First-principles data

Ti$_{3}$Sn in #63, +1% uniaxial strain along [010]; PET-OMat-S (machine-learned potential); average volume per atom: 18 A^3/atom
α-CuInSe$_{2}$, +1% uniaxial strain along [001]; PBE+D3(BJ); average volume per atom: 25 A^3/atom [experiment: unstrained CuInSe2 (I-42d): volume 24.24 Å³/atom (diffraction)]
WVO$_{4}$ in #14, spins ferromagnetic; vdW-DF-cx (remark: doubtful; without LO-TO splitting); ω$_{max}$(Γ): 752 cm⁻¹
Sb$_{2}$Te$_{3}$ in #166, -1% biaxial strain in the (0001) plane; PET-MAD-S 1.6+D3(BJ) (machine-learned potential) (remark: without LO-TO splitting); ω$_{max}$(Γ): 183 cm⁻¹ [experiment: unstrained Sb2Te3 (rhombohedral, R-3m): highest zone-centre phonon 165 cm⁻¹ (Raman spectroscopy)]
NaLaAl2Ge2 in Pmm2; PET-MAD-S 1.6 (machine-learned potential); lowest Γ-point phonon frequency excluding acoustic modes (imaginary reported as negative): 51.96 cm⁻¹
In$_{2}$AlAs$_{2}$Sb in #156, -2.4% biaxial strain in the (0001) plane; GGA-PBE; theoretical energy gap: 0.0 eV
Heusler Ru$_{2}$FeSn; LDA; mean density of states in a window of roughly ±0.2 eV centred on E$_{F}$: 0.843 states/eV per atom; mean Fermi velocity ⟨v$_{F}$⟩: 2.973 10⁵ m/s; spin polarisation near the Fermi level: 38.82 %; largest local magnetic moment (spin contribution): 2.947 Bohr magnetons [experiment: ordered moment 3.16 μB (for Fe, at 15 K, by neutron diffraction, on a powder)]
FeNiSb6 in C2/m; GGA-PBE; net magnetization: 0.0 μB per atom
CuSe$_{3}$ in #123; PBE+D3(BJ) (remark: without LO-TO splitting); ω$_{max}$(Γ): 290 cm⁻¹
NiTa$_{2}$ in #225; SevenNet-l3i5 (machine-learned potential) (remark: without LO-TO splitting); ω$_{max}$(Γ): 174 cm⁻¹
HfTiO$_{4}$ in #26, +1.5% biaxial strain in the (100) plane, other dimensions held; PET-OMAD-S (machine-learned potential) (remark: doubtful); strain energy: 4.506 meV/atom; average in-plane stress (tensile positive): 3.063 GPa
CaCdHg$_{6}$S$_{8}$ in #111; LDA; average volume per atom: 25 A^3/atom
GeSiCSn in P3m1, +3.6% uniaxial strain along [0001], other dimensions held; LDA; mean density of states in a window of roughly ±0.2 eV centred on E$_{F}$: 0.109 states/eV per atom
GaBNP in #187; PBE0; theoretical minimum direct band gap: 1.497 eV
AuSb2 in Pa-3; GGA-PBE; average volume per atom: 26 A^3/atom [experiment: volume 24.60 Å³/atom (diffraction)]
InGaCl2Br2 in C2/m; rev-vdW-DF2; formation energy per atom: -1.0 eV/atom
RuIrCu6Al8 in Cmmm; GGA-PBEsol; mean density of states in a window of roughly ±0.4 eV centred on E$_{F}$: 0.297 states/eV per atom
In$_{6}$AlAs$_{5}$Sb$_{2}$ in #8; PET-OMat-S (machine-learned potential); formation energy per atom: -0.2 eV/atom
KAgSiF$_{6}$ in #216; r²SCAN; formation energy per atom: -2.9 eV/atom
Co$_{2}$Pt$_{2}$VGe in #187; GGA-PBE (remark: doubtful); net magnetization: 0.3 μB per atom
NbCoCu in Imma; GGA-PBEsol; mean density of states in a window of roughly ±0.2 eV centred on E$_{F}$: 1.286 states/eV per atom; spin polarisation near the Fermi level: 4.69 %; largest local magnetic moment (spin contribution): 0.186 Bohr magnetons
InGaPSb in #156, at 6 GPa; PET-OMAD-S+D3(BJ) (machine-learned potential) (remark: without LO-TO splitting); ω$_{max}$(Γ): 380 cm⁻¹
SrY$_{2}$Si$_{2}$ in #99, +2% uniaxial strain along [001]; B3LYP; theoretical energy gap: 1.1 eV
CoZnO$_{2}$ in #156, P3m1 order with 50% unlike pairs; SCAN; largest local magnetic moment (spin contribution): 2.627 Bohr magnetons
hcp Ag, -3% biaxial strain in the (0001) plane, other dimensions held; revPBE+D3(BJ); mean Fermi velocity ⟨v$_{F}$⟩: 13.40 10⁵ m/s; average in-plane stress (tensile positive): -10.12 GPa
HgBiO2 in P4mm; rVV10 (remark: doubtful: it relaxed to a cell whose proportions differ from the given one's by over 8%); mean density of states in a window of roughly ±0.2 eV centred on E$_{F}$: 1.046 states/eV per atom; mean Fermi velocity ⟨v$_{F}$⟩: 1.456 10⁵ m/s
Ni3Fe in R-3m, at 12 GPa; GGA-PBEsol; average volume per atom: 10 A^3/atom [experiment: Ni3Fe (Pm-3m) at ambient pressure: volume 11.14 Å³/atom (diffraction)]
IrCoSi$_{2}$ in #4, -1% uniaxial strain along [100]; PET-OMat-S (machine-learned potential); average volume per atom: 12 A^3/atom
Os$_{4}$Hg$_{3}$Si$_{3}$ in #12; PET-MAD-S 1.6 (machine-learned potential); bulk elastic modulus: 135 GPa
defect chalcopyrite HgIn$_{2}$Se$_{4}$; LDA; theoretical minimum direct band gap: 0.444 eV [experiment: band gap 1.58 eV (experimental column of Table 2)]
Hf9W3CrAs in P63/mmc; GGA-PBE; average volume per atom: 20 A^3/atom
eta2-AlCu, +3% biaxial strain in the (001) plane, other dimensions held; r²SCAN; mean density of states in a window of roughly ±0.2 eV centred on E$_{F}$: 0.201 states/eV per atom; strain energy: 20.39 meV/atom; average in-plane stress (tensile positive): 7.628 GPa